Calculated properties

Au7AgIn2Sb2 in C2/m was studied in vdW-DF-cx, where its electronic DOS in a window of about ±0.4 eV centered on the Fermi energy equals 0.404 states/eV per atom.

Within r2SCAN, I substituting for Te in Y4As3Te in P63/mmc (1 in 6) is found to have an electronic DOS in a window of about ±0.4 eV centered on the Fermi energy of 0.286 states/eV per atom.

Within PBEsol, neutral V(O) in UOTe in P4/nmm (24-site supercell) is found to have an electronic DOS in a window of about ±0.4 eV centered on the Fermi energy of 1.791 states/eV per atom, a near-EF spin polarization of 90.12 %, a net spin magnetization integrated over the cell of 17.82 μ_B and a max. atomic spin moment ms of 1.726 μ_B.

Mn(Rh) in RhBiS2 in R-3m (dopant: Mn, 25%) was studied in OFR2, where its electronic DOS in a window of about ±0.4 eV centered on the Fermi energy equals 0.272 states/eV per atom, its near-EF spin polarization equals 28.97 % and its max. atomic spin moment ms equals 3.479 μ_B.

Within r2SCAN, Fe5AgGe2 in P-4m2 (intermediate defect pair) is found to have an electronic DOS in a window of about ±0.4 eV centered on the Fermi energy of 0.518 states/eV per atom, a near-EF spin polarization of -36.81 %, a net spin magnetization integrated over the cell of 26.43 μ_B and a max. atomic spin moment ms of 2.870 μ_B.

A neutral Ta vacancy in Ta2NbMo3 in P4/mmm (24-atom cell) was studied in r2SCAN, where its electronic DOS in a window of about ±0.4 eV centered on the Fermi energy equals 0.812 states/eV per atom.

Within MS-B86bl, Fe3C in P6322 is found to have an electronic DOS in a window of about ±0.4 eV centered on the Fermi energy of 0.680 states/eV per atom, a near-EF spin polarization of -36.81 % and a max. atomic spin moment ms of 2.241 μ_B.

Neutral V(Te) in Zr6IrTe2 in P31m (27-site supercell) was studied in r2SCAN, where its electronic DOS in a window of about ±0.4 eV centered on the Fermi energy equals 0.808 states/eV per atom.

Nb(Hf) (site 2 of 4) in Hf4N3 in R3m (sublattice concentration 1/16) was studied in revTPSS, where its electronic DOS in a window of about ±0.4 eV centered on the Fermi energy equals 0.427 states/eV per atom.

Nb(Te) (site 2 of 2) in Ag2Te2O7 in Imma (sublattice concentration 1/8) was studied in TM, where its electronic DOS in a window of about ±0.4 eV centered on the Fermi energy equals 0.338 states/eV per atom.

CaIr2Si in I41/amd was studied in GAM, where its electronic DOS in a window of about ±0.4 eV centered on the Fermi energy equals 0.484 states/eV per atom.

Within PBEsol, Sb(Sn) (site 2 of 2) in TiPd12Sn3 in P4/mmm (sublattice concentration 1/6) is found to have an electronic DOS in a window of about ±0.4 eV centered on the Fermi energy of 0.328 states/eV per atom.

Neutral V(O) in YRuPO in P4/nmm (32-site supercell) was studied in r2SCAN, where its electronic DOS in a window of about ±0.4 eV centered on the Fermi energy equals 0.249 states/eV per atom.

Within r2SCAN, a neutral Ti-on-Ca antisite in CaTiIr2Ge in I-4m2 (25-atom cell) is found to have an electronic DOS in a window of about ±0.4 eV centered on the Fermi energy of 0.632 states/eV per atom.

Within LDA, CsCl-type FeAl is found to have an electronic DOS in a window of about ±0.4 eV centered on the Fermi energy of 1.218 states/eV per atom, a near-EF spin polarization of -49.99 % and a max. atomic spin moment ms of 0.651 μ_B. Experiment gives it an ordered moment of 0 μB (for Fe).

Within vdW-DF, neutral V(Zn) in Cu7Zn in Fm-3m (32-site supercell) is found to have an electronic DOS in a window of about ±0.4 eV centered on the Fermi energy of 0.293 states/eV per atom.

Within PBEsol, Hf(Zr) (3-fold site) in ZrWN2 in P-6 (dopant: Hf, 11.1%) is found to have an electronic DOS in a window of about ±0.4 eV centered on the Fermi energy of 0.161 states/eV per atom.

Within r2SCAN, A15 Mo3Si in Pm-3n is found to have an electronic DOS in a window of about ±0.4 eV centered on the Fermi energy of 0.462 states/eV per atom, a G_Hill of 140.9 GPa, a Young's modulus E in the Hill approximation of 359.1 GPa, an elastic stiffness c11 of 497.4 GPa, an elastic stiffness c12 of 148.3 GPa and an elastic stiffness c44 of 122.1 GPa. Measurements on it find a Young's modulus of 295 GPa (A15), a C11 of 505 GPa (single crystal, nanoindentation) and a C44 of 130 GPa (single crystal, nanoindentation).

As substituting for Sb in Cu3SbS4 in Pmn21 (1 in 4) was studied in r2SCAN, where its electronic DOS in a window of about ±0.4 eV centered on the Fermi energy equals 0.185 states/eV per atom.

A neutral Zr vacancy (site 2 of 2) in Zr2Ti2CrN5 in I4mm (50-atom cell) was studied in r2SCAN+rVV10 (remark: not the ground state), where its electronic DOS in a window of about ±0.4 eV centered on the Fermi energy equals 0.303 states/eV per atom, its near-EF spin polarization equals 3.09 % and its max. atomic spin moment ms equals 2.613 μ_B.

Substitutional vanadium on the Ta site in TaNb2AlB8 in P6/mmm (sublattice concentration 1/4) was studied in LDA, where its electronic DOS in a window of about ±0.4 eV centered on the Fermi energy equals 0.270 states/eV per atom.

Neutral V(Pd) in Sc4PdGa3 in Pmm2 (32-site supercell) was studied in HSE03, where its electronic DOS in a window of about ±0.4 eV centered on the Fermi energy equals 0.637 states/eV per atom.

Neutral Cu(i) in CaCu2Al in R-3m (32-site supercell) was studied in HISS, where its electronic DOS in a window of about ±0.4 eV centered on the Fermi energy equals 0.326 states/eV per atom.

Neutral H(i) in Pt3Cu2Al10 in I4/mmm (30-site supercell) was studied in optB88-vdW, where its electronic DOS in a window of about ±0.4 eV centered on the Fermi energy equals 0.337 states/eV per atom.

Within PBEsol, Sn2Ge3SiC2 in Pm is found to have an electronic DOS in a window of about ±0.4 eV centered on the Fermi energy of 0.244 states/eV per atom.

Within PBEsol, In(Al) in Ca2MgAl3 in R-3m (sublattice concentration 1/24) is found to have an electronic DOS in a window of about ±0.4 eV centered on the Fermi energy of 0.559 states/eV per atom.

Within PBEsol, Fe substituting for Mo in MoNi2Si3 in Pmc21 (1 in 4) is found to have an electronic DOS in a window of about ±0.4 eV centered on the Fermi energy of 0.321 states/eV per atom, a near-EF spin polarization of 4.74 %, a net spin magnetization integrated over the cell of 1.192 μ_B and a max. atomic spin moment ms of 1.033 μ_B.

Ba4CaAl5Sn in P-6m2 was studied in HISS (remark: doubtful), where its electronic DOS in a window of about ±0.4 eV centered on the Fermi energy equals 0.230 states/eV per atom.

Y6PtTe3S2 in C2/m was studied in HSE06, where its electronic DOS in a window of about ±0.4 eV centered on the Fermi energy equals 0.327 states/eV per atom.

Within r2SCAN, Al in Fm-3m (remark: doubtful: the k-mesh, or the interpolation on it, may be too coarse) is found to have an electronic DOS in a window of about ±0.4 eV centered on the Fermi energy of 0.378 states/eV per atom.

Within HISS, Sc2HfIr9 in P4/mmm is found to have an electronic DOS in a window of about ±0.4 eV centered on the Fermi energy of 0.604 states/eV per atom.

Within mBEEF, LaNbPO in P4/nmm is found to have an electronic DOS in a window of about ±0.4 eV centered on the Fermi energy of 0.383 states/eV per atom.